Calculations on Pb6S3SeTe2 (P3m1) with DFT (PBEsol) yield a volume of 35 Å³ per atom.
Calculations on Ti₃NbSi₂Ge₂ (No. 47) with MACE-MPA-0 (machine-learned potential) yield a volume of 16 Å³ per atom.
With DFT (PBEsol), we obtain for ferroelectric orthorhombic hafnium(IV) oxide (+1% strain applied along the [100] axis) a volume of 11 Å³ per atom. Measurements on unstrained HfO2 (P21/c) find a volume of 11.53 Å³/atom (diffraction).
With DFT (r2SCAN), we obtain for In₃PSb₂ (No. 139) (+0.8% strain applied along the [100] axis) a volume of 26 Å³ per atom.
Calculations on ScInGaN₃ (No. 156) ((101̄0) plane strained biaxially by -2.4%) with PET-OMAD-S (machine-learned potential) yield a volume of 11 Å³ per atom.
Calculations on Ge₅Si₃ (No. 156) with DFT (r2SCAN) yield a volume of 22 Å³ per atom.
With DFT (PBEsol), we obtain for AlMo (No. 156) a volume of 15 Å³ per atom.
With PET-MAD-S 1.6 (machine-learned potential), we obtain for Ga2AlP2Sb (Cm) a volume of 23 Å³ per atom.
Calculations on YSc₂N₃ (No. 139) ((001) plane strained biaxially by +2.4%) with rev-vdW-DF2 yield a volume of 13 Å³ per atom.
Calculations on PbSnAs₂ (No. 160) ((0001) plane strained biaxially by +0.8%) with PBE+D3(BJ) yield a volume of 34 Å³ per atom.
With DFT (PBE), we obtain for HfNbO₄ (No. 115) a volume of 11 Å³ per atom.
With DFT (LDA), we obtain for Ga₈P₃As₅ (No. 38) a volume of 21 Å³ per atom.
Calculations on InGaSe2 (I222) (+1.5% biaxial strain in the (001) plane) with PET-OMAD-S (machine-learned potential) yield a volume of 25 Å³ per atom.
With DFT (PBEsol), we obtain for In2GaAlO6 (R3) (-3% biaxial strain in the (0001) plane) a volume of 10 Å³ per atom.
With rigid-ion Morse (force field), we obtain for ZrTi₂O₆ (No. 21) (P = 1.5 GPa) a volume of 21 Å³ per atom.
Calculations on KNa₂BN₂ (No. 139) with DFT (r2SCAN) yield a volume of 15 Å³ per atom.
Calculations on CdAl₂SnO₆ (No. 164) with r2SCAN+D3(BJ) yield a volume of 12 Å³ per atom.
With LAK, we obtain for rock-salt hafnium(III) nitride (No. 225) (-3% strain applied along the [001] axis) a volume of 12 Å³ per atom. Experimentally, unstrained HfN (Fm-3m) has a volume of 11.53 Å³/atom (diffraction).
Calculations on rock-salt tantalum(IV) carbide with DFT (PBE) yield a volume of 11 Å³ per atom. Measurements on it find a volume of 11.04 Å³/atom (diffraction).
With rigid-ion Morse (force field), we obtain for CaZn₂O₃ (No. 156) a volume of 14 Å³ per atom.
With DFT (PBEsol), we obtain for LaGe2 (I4/mmm) a volume of 26 Å³ per atom.
With DFT (PBEsol), we obtain for NaTl-type LiZn a volume of 14 Å³ per atom. Experimentally, it has a volume of 15.14 Å³/atom (diffraction).
With PET-OMat-S (machine-learned potential), we obtain for HfVSe4 (Cmmm) (+3% uniaxial strain along [100]) a volume of 24 Å³ per atom.
With SevenNet-l3i5 (machine-learned potential), we obtain for AuCdSn₂ (No. 187) (+1.2% strain applied along the [112̄0] axis) a volume of 26 Å³ per atom.
Calculations on NbP (P-6m2) (+1.5% biaxial strain in the (0001) plane) with DFT (PBE) yield a volume of 16 Å³ per atom.
With DFT (PBE), we obtain for B2NP (R3m) (-2% biaxial strain in the (0001) plane) a volume of 9 Å³ per atom.
Calculations on ScInN₂ (No. 12) ((001) plane strained biaxially by -1%) with DFT (PBEsol) yield a volume of 12 Å³ per atom.
Calculations on TiW₃ (No. 10) with DFT (LDA) yield a volume of 15 Å³ per atom.
With SevenNet-l3i5 (machine-learned potential), we obtain for HfWN₂ (No. 164) ((101̄0) plane strained biaxially by -0.5%) a volume of 11 Å³ per atom.
Calculations on Co₃PbC (No. 221) with DFT (r2SCAN) (remark: doubtful) yield a volume of 12 Å³ per atom.
Calculations on MoSSe (No. 187) with GFN1-xTB (tight binding) (remark: doubtful: it relaxed to a cell whose proportions differ from the given one's by over 8%) yield a volume of 19 Å³ per atom.
With PBE+D3(BJ), we obtain for Sn (elemental tin) (No. 227) (P = 8 GPa) a volume of 31 Å³ per atom. When Sn (Fd-3m) at ambient pressure is measured, the volume is 34.19 Å³/atom (diffraction).